DFT results

Compound, Symmetry, System, Method, Result, experiment
Al3P2As, P-3m1, "under biaxial strain of +3% in the (0001) plane, other dimensions fixed", r2SCAN meta-GGA, average nearest-neighbor distance 2.585 Å; shortest Al–neighbor distance in the first coordination shell 2.560 Å; maximum first-shell bond length around aluminum 2.677 Å, -
NiPtRu2, P-6m2, -, PET-OMat-S (machine-learned potential), Hill-averaged shear modulus GH 100.3 GPa; Young's modulus (Voigt–Reuss–Hill average) 267.1 GPa; C11 420.9 GPa; C12 199.2 GPa; C13 179.8 GPa; C33 412.6 GPa, -
PtNi3, Pmmm, -, SCAN, net magnetization 0.7 μ_B/atom, Ni0.75Pt0.25 (alloy): saturation moment per atom 0.44 μB
GaInAsSb, Pmm2, -2.4% equibiaxial strain in (001), DFT (PBE), strain energy 8.324 meV per atom; average of the two in-plane principal stresses (tension taken as positive) -1.877 GPa, -
In2PAs, Cm, -, GFN1-xTB (tight binding), compression modulus 60 GPa, -
Ni5PtMn2, Pmmm, -, DFT (PBE), density of states within about 0.2 eV of the Fermi energy 1.034 states/eV per atom; spin polarisation in the vicinity of the Fermi level 13.95 %; maximum local spin moment 3.140 μ_B, -
NaCl-type ZrP, -, under 2.5 GPa, r2SCAN meta-GGA, average volume per atom 18 A^3/atom, ZrP (Fm-3m) at ambient pressure: volume 18.30 Å³/atom (diffraction)
Ti3ZrO8, Cmmm, -, rigid-ion Morse (force field), average volume per atom 11 A^3/atom, -